Simulation summary

## Bi2 F7 Rb1 (Pmmn)
DFT-PBEsol results
mean atomic volume: 18.1 Å³ per atom

## Bi2 Li1 (I4/mmm)
DFT (r2SCAN) results
mean atomic volume: 26.6 Å³ per atom

## La1 Li2 Sb1 (Fm-3m)
DFT (r2SCAN) results
mean atomic volume: 21.1 Å³ per atom

## Ba1 F1 Mn1 Sb1 (P4/nmm)
DFT (r2SCAN) results
mean atomic volume: 24.7 Å³ per atom

## Cl1 F1 Nb1 O1 (C2)
r²SCAN+rVV10 results
mean atomic volume: 17.1 Å³ per atom

## Mo2 S4 Se2 W1 (P3m1)
r²SCAN+D4 results
mean atomic volume: 19.0 Å³ per atom

## Ga1 I1 Se1 (Pmn21)
HSE06+D3 results
mean atomic volume: 29.4 Å³ per atom

## beta-NiZn (Pm-3m)
DFT (r2SCAN) results
mean atomic volume: 11.6 Å³ per atom
expt.: volume = 12.30 Å³/atom (diffraction)